Simulation summary

- MnWO4 [P2/c]: MS2 spin moment of Mn 4.02 μB [experimental value: ordered moment = 4.42 μB (for Mn)]
- chalcopyrite copper indium disulfide [I-42d, no. 122]: rVV10 lattice constant a 5.600 Å, lattice constant c 11.291 Å [experimental value: a = 5.51 Å (chalcopyrite)]
- B4C [Cm], on the r2SCAN structure: RPA cohesive energy 6.04 eV per atom [experimental value: B4C (rhombohedral, R-3m): cohesive energy = 6.36 eV per atom (atomization energy from thermochemical data at 298 K)]
- half-Heusler ZrCoSb [F-43m, no. 216]: r2SCAN+rVV10 longitudinal speed of sound 5.73 km/s, transverse speed of sound 3.29 km/s, Debye temperature 410 K [experimental value: longitudinal speed of sound = 5.488 km/s (half-Heusler, ceramic), transverse speed of sound = 3.192 km/s, Debye temperature = 399 K (from elastic constants, from measured speeds of sound)]